{"compound": "barium antimonate(0001) surface", "space_group": "P-31m", "method": "DFT-r2SCAN", "ionization potential [eV]": 4.6}
{"compound": "cesium gold gallium sulfide CsAuGa2S4", "space_group": "P2/m", "system": "(111) slab", "method": "r2SCAN+rVV10", "surface energy [J/m²]": 0.3}
{"compound": "barium germanide Ba5Ge3", "space_group": "I4/mcm", "system": "(001) slab", "method": "DFT-r2SCAN", "work function [eV]": 3.0}
{"compound": "CuTe", "space_group": "P3m1", "system": "(10-10) surface", "method": "r2SCAN+rVV10", "surface energy [J/m²]": 0.4}
{"compound": "GeNb2Mo2S8(001) surface", "space_group": "Cmce", "system": "against: TiO2", "method": "band alignment (HSE06, as a correction to r2SCAN+rVV10)", "barrier for electrons from rutile TiO2 by HSE06 at the most stable face [eV]": 1.08, "barrier for holes from rutile TiO2 by HSE06 [eV]": -3.34, "limiting barrier from rutile TiO2 by HSE06 [eV]": -3.34}
{"compound": "Al7Mg2Li3Sb4Te8", "space_group": "P1", "method": "the study of doping limits (r2SCAN+rVV10, against HSE06's band edges)", "p-type doping limit above the valence-band top [eV]": 0.93, "n-type doping limit below the conduction-band bottom [eV]": 0.61, "lower doping limit [eV]": 0.61}
{"compound": "indium protactinium oxide InPaO4", "space_group": "P2/c", "system": "(11-1) slab", "method": "DFT-r2SCAN", "surface energy [J/m²]": 1.0}
{"compound": "zirconium nickel silicide ZrNiSi2", "space_group": "P4/nmm", "system": "(001) slab", "method": "DFT-r2SCAN", "surface energy [J/m²]": 1.7}
{"compound": "silver fluoride Ag3F2", "space_group": "C2/m", "method": "r2SCAN+rVV10", "calculated band gap [eV]": 1.6}
{"compound": "TlNbO3", "space_group": "P1", "system": "(010) surface", "method": "DFT-r2SCAN", "surface energy [J/m²]": 0.7}
{"compound": "Cr2Mo3O12", "space_group": "Pbcn", "method": "DFT-r2SCAN", "net magnetic moment [μB per atom]": 0.0}
{"compound": "scandium titanium silicide Sc3Ti2Si3", "space_group": "P6_3/mcm", "method": "DFT-r2SCAN", "remark": "the magnetic order is undecided", "net magnetic moment [μB per atom]": 0.3}
{"compound": "barium thorium hafnium oxide Ba4ThHf3O12", "space_group": "P4/mnc", "method": "DFT-HSE06", "formation energy [eV per atom]": -3.4}
{"compound": "ZrO3H2", "space_group": "P2_1/c", "method": "DD-r2SCANH with spin-orbit coupling", "excess of the least direct gap over the band gap by DD-r2SCANH [eV]": 0.07}
{"compound": "Ca3SiO", "space_group": "P6_3/mmc", "method": "DFT-HSE06", "calculated band gap [eV]": 0.9, "lab value": "Ca3SiO (Pnma): band gap = 0.87 eV (powder, diffuse reflectance)"}
{"compound": "Y3ScAl4O12", "space_group": "Pm", "system": "interstitial H", "method": "DFT-r2SCAN", "binding energy of one added H atom [eV]": -3.26, "volume that one added H atom takes up [Å³]": 2.8, "change of the cell's net moment with one H atom added [μB]": 1}
{"compound": "Ba2GeN2(110) surface", "space_group": "P4_2/mbc", "method": "DFT-r2SCAN", "surface energy [J/m²]": 0.5}
{"compound": "thorium gallium aluminum silicide ThGaAl44Si14", "space_group": "P4/m", "method": "DFT-r2SCAN", "net magnetic moment [μB per atom]": 0.0}
{"compound": "copper sulfide Cu17S8", "space_group": "P-1", "system": "element: Cu, temperature: 600, vacancies: 0", "method": "PET-MAD, by classical dynamics", "log10 of Cu's tracer diffusion coefficient (or its upper limit) at 600 K in the perfect crystal, in dynamics under a universal potential [cm²/s]": -4.92, "activation energy of Cu's diffusion in the perfect crystal, in dynamics under a universal potential [eV]": 0.16}
{"compound": "MgHfPd2Zn intermetallic", "space_group": "C2/m", "method": "DFT-r2SCAN", "net magnetic moment [μB per atom]": 0.0}
{"compound": "SrBaNa2K2O4", "space_group": "P-3m1", "method": "DFT-r2SCAN", "net magnetic moment [μB per atom]": 0.0}
{"compound": "gadolinium oxycarbonate", "space_group": "Pnma", "method": "PBEsol, at the ground state's structure", "estimated depth of Ce³⁺'s 5d level below the conduction band [eV]": 0.52}
{"compound": "Al2MgSiC3", "space_group": "P2_1/c", "method": "HSEsol", "volume [Å³ per atom]": 11}
{"compound": "lithium zirconium nitride Li7Zr16N24", "space_group": "Pmmm", "method": "DFT-r2SCAN", "net magnetic moment [μB per atom]": 0.0}
{"compound": "silver magnesium gallium telluride AgMg3GaTe5", "space_group": "C222_1", "method": "r2SCAN+rVV10", "density [g/cm³]": 4.60, "energy above competing phases [meV/atom]": 15, "cohesive energy [eV/atom]": 3.14}
{"compound": "InSr2Sb2F(101) surface", "space_group": "P4_2/mcm", "method": "r2SCAN+rVV10", "surface energy [J/m²]": 0.6}
{"compound": "NeSF6", "space_group": "Cmcm", "method": "r2SCAN+rVV10", "net magnetic moment [μB per atom]": 0.0}
{"compound": "Cu2MgGeTe4", "space_group": "I-4", "method": "DFT-r2SCAN", "bulk modulus [GPa]": 49}
{"compound": "Cu2NS4", "space_group": "P2/m", "method": "r2SCAN+rVV10", "exfoliation energy [meV/Å²]": 6.9}
{"compound": "Si5As3H", "space_group": "P-3m1", "method": "DFT-HSE06", "calculated band gap [eV]": 1.5}
{"compound": "nickel vanadium oxide NiVO3", "space_group": "Cmcm", "method": "DFT-r2SCAN", "density [g/cm³]": 3.88, "energy above competing phases [meV/atom]": 76, "cohesive energy [eV/atom]": 5.57}
{"compound": "scandium ruthenium bismuth antimonide Sc32RuBi15Sb16", "space_group": "Pm-3m", "system": "(100) slab", "method": "RPBE", "adsorption energy of N by RPBE [eV]": -1.92}